First-principles data

Calculations on Gd3Si2 (space group P4/mbm) with PET-OMat-S (machine-learned potential) yield an enthalpy of formation of -0.69 eV per atom.

Calculations on Cu2CaGeS2Se2 (space group C2) with DFT (LDA) (remark: doubtful: it includes the strain energy of another functional's geometry) yield an enthalpy of formation of -0.70 eV per atom.

Calculations on beta-cristobalite silicon dioxide (space group Fd-3m) with DFT (LDA) yield an enthalpy of formation of -3.13 eV per atom. When it is measured, the formation enthalpy is -905.5 kJ/mol (high cristobalite, 298 K).

With MACE-MPA-0 (machine-learned potential), we obtain for WRu4 (space group I4/m) an enthalpy of formation of 0.06 eV per atom.

With rSCAN, we obtain for K2PdS2 (space group Pbam) (remark: doubtful: it includes the strain energy of another functional's geometry) an enthalpy of formation of -1.05 eV per atom.

With PET-MAD-S 1.6 (machine-learned potential), we obtain for HfTaNbWSi2 (space group Ama2) an enthalpy of formation of -0.53 eV per atom.

With DFT-r2SCAN, we obtain for Mg2HfGeO6 (space group R3) (R3 order with 54% unlike pairs) an enthalpy of formation of -2.91 eV per atom.

Calculations on MgLaAgSn2 (space group I-4m2) with DFT-r2SCAN yield an enthalpy of formation of -0.51 eV per atom.

Calculations on SnTaNbTe6 (space group Cm) with PET-OMAD-S (machine-learned potential) (remark: doubtful: it includes the strain energy of another functional's geometry) yield an enthalpy of formation of -0.30 eV per atom.

With DFT-PBEsol, we obtain for PbGe2Si5 (space group Pmm2) an enthalpy of formation of 0.17 eV per atom.

Calculations on TaPt3 (space group I4/mmm) with DFT-r2SCAN yield an enthalpy of formation of -0.72 eV per atom.

Calculations on V2Ga3 (space group P-1) with DFT-r2SCAN yield an enthalpy of formation of -0.19 eV per atom.

Calculations on GeGaPSe (space group P3m1) with DFT (LDA) yield an enthalpy of formation of -0.25 eV per atom.

Calculations on Ga5AlN3As3 (space group P3m1) with PET-OMAD-S (machine-learned potential) yield an enthalpy of formation of -0.25 eV per atom.

With DFT-PBEsol, we obtain for Ag2GeSTe2 (space group Cmc21) an enthalpy of formation of -0.06 eV per atom.

Calculations on K4Au4SnGe (space group C2) with DFT-r2SCAN yield an enthalpy of formation of -0.33 eV per atom.

Calculations on MgYCu2 (space group P63/mmc) with DFT-r2SCAN yield an enthalpy of formation of -0.21 eV per atom.

With r2SCAN+SOC, we obtain for K4Cd4As2BiSb (space group I4mm) an enthalpy of formation of -0.50 eV per atom.

With rMS-RPBEl, we obtain for iron platinum (space group R-3m) an enthalpy of formation of -0.19 eV per atom. In the lab, FePt (P4/mmm) shows a formation enthalpy of -45.9 kJ/mol (give or take 0.02).

Calculations on AgPSe (space group Pnma) with DFT (LDA) (remark: doubtful: it includes the strain energy of another functional's geometry) yield an enthalpy of formation of 0.01 eV per atom.

Calculations on InPF6 (space group R-3) with SevenNet-l3i5 (machine-learned potential) (remark: doubtful) yield an enthalpy of formation of -2.49 eV per atom.

Calculations on InCuPbS3 (space group Cmcm) with DFT (LDA) (remark: doubtful: it includes the strain energy of another functional's geometry) yield an enthalpy of formation of -0.50 eV per atom.

Calculations on Hf2ZrSiO8 (space group P-42m) with mBEEF yield an enthalpy of formation of -3.56 eV per atom.

With PET-OMat-S (machine-learned potential), we obtain for Cd5Hg2Se7 (space group R3m) an enthalpy of formation of -0.50 eV per atom.

Calculations on Zn4MnSe4Te (space group I-4) with PET-OMat-S (machine-learned potential) yield an enthalpy of formation of -0.60 eV per atom.

With DFT-HSE06, we obtain for V3Mn2Al (space group P4/mmm) an enthalpy of formation of 0.27 eV per atom.

With rev-vdW-DF2, we obtain for V3TeSe (space group Cmcm) an enthalpy of formation of -0.37 eV per atom.

Calculations on NaBaCdSb (space group P-43m) with DFT-PBEsol yield an enthalpy of formation of -0.44 eV per atom.

With WC, we obtain for PbHg4S3Se2 (space group I4mm) (remark: doubtful: it includes the strain energy of another functional's geometry) an enthalpy of formation of -0.29 eV per atom.

Calculations on Mo4Cr (space group I4/m) with PET-OMat-S (machine-learned potential) yield an enthalpy of formation of 0.05 eV per atom.

Calculations on nickel digermanide (space group C2/m) with DFT (LDA) (remark: doubtful: it includes the strain energy of another functional's geometry) yield an enthalpy of formation of -0.17 eV per atom.

Calculations on Hf3Pt2NiGe3 (space group P3m1) with DFT-r2SCAN yield an enthalpy of formation of -0.96 eV per atom.